First-principles data

At the DFT (LDA) level, MgBe3Te4 (space group P-43m) shows a volume of 24.2 Å³/atom.
According to hybrid DFT (HSE06), C3 Nb4 V2 (space group P31m, No. 157) has a volume of 12.8 Å³/atom.
At the DFT-PBEsol level, full-Heusler MnCo2Sn shows a volume of 12.8 Å³/atom. In the lab, it shows a volume of 13.57 Å³/atom (diffraction).
At the PET-OMat-S (machine-learned potential) level, Ag1 Ga1 Se2 (space group P3m1, No. 156) shows a volume of 26.5 Å³/atom. As measured, Ag1 Ga1 Se2 (I-42d) has a volume of 24.42 Å³/atom (diffraction).
According to DFT (r2SCAN), Hf5BN4 (space group I4/m) (at 1.5 GPa) has a volume of 12.0 Å³/atom.
According to rev-vdW-DF2, InLaPt2Al2 (space group P-3m1) has a volume of 20.3 Å³/atom.
At the HSEsol+SOC level, Hf1 N1 S1 Ti1 (space group P6_3mc, No. 186) shows a volume of 12.9 Å³/atom.
According to MACE-MPA-0 (machine-learned potential), PrGaSe2 (space group Pm) has a volume of 24.7 Å³/atom.
At the rigid-ion Morse (force field) level, Ca2 O8 Sn3 (space group C2/m, No. 12) (+2% uniaxial strain along [010]) shows a volume of 14.0 Å³/atom.
According to PET-OMat-S (machine-learned potential), Au1 Ca1 Ge2 Ni1 (space group I-4m2, No. 119) has a volume of 18.9 Å³/atom.
According to DFT (r2SCAN), Mg1 O4 S1 (space group I-4, No. 82) has a volume of 17.0 Å³/atom. Experiment gives Mg1 O4 S1 (Pnma) a volume of 11.30 Å³/atom (4 K, diffraction).
At the r2SCAN+D3(BJ)+SOC level, Ta4Mo3 (space group R-3m) shows a volume of 16.6 Å³/atom.
At the DFT-PBEsol level, In2PtAg (space group P4/mmm) shows a volume of 18.5 Å³/atom.
According to DFT-PBEsol, Na1 O3 (space group P2_1, No. 4) has a volume of 13.4 Å³/atom. When Na1 O3 (Imm2) is measured, the volume is 13.33 Å³/atom (diffraction).
At the MS-B86bl level, Ag3 In1 (space group Pmm2, No. 25) shows a volume of 18.3 Å³/atom. As measured, Ag3 In1 (Pm-3m) has a volume of 17.79 Å³/atom (diffraction).
At the DFT (r2SCAN) level, As2 Ca1 La1 Pt2 (space group P-3m1, No. 164) shows a volume of 22.0 Å³/atom.
At the DFT (r2SCAN) level, Hf2 In3 Ir3 Mg3 Zr1 (space group Imm2, No. 44) shows a volume of 17.8 Å³/atom.
According to DFT-PBEsol, As1 Sb3 Sr8 (space group Amm2, No. 38) has a volume of 35.0 Å³/atom.
At the PET-MAD-S 1.6 (machine-learned potential) level, Nb6 Ti1 Zr2 (space group Fmmm, No. 69) (at 6 GPa) shows a volume of 18.2 Å³/atom.
At the PET-OMat-S (machine-learned potential) level, MnSn (space group P6/mmm) shows a volume of 18.5 Å³/atom.
According to hybrid DFT (HSE06), Bi1 Li1 Zr1 (space group P4/nmm, No. 129) has a volume of 24.7 Å³/atom.
According to HSE06+D3, Hf2 Pt1 S6 (space group P-3m1, No. 164) has a volume of 21.3 Å³/atom.
At the PET-OMAD-S (machine-learned potential) level, wolframite-type ScNbO4 (space group P2/c) shows a volume of 11.5 Å³/atom.
At the DFT (r2SCAN) level, Mg3 Se5 Zn2 (space group I-4m2, No. 119) (+1% uniaxial strain along [110]) shows a volume of 24.9 Å³/atom.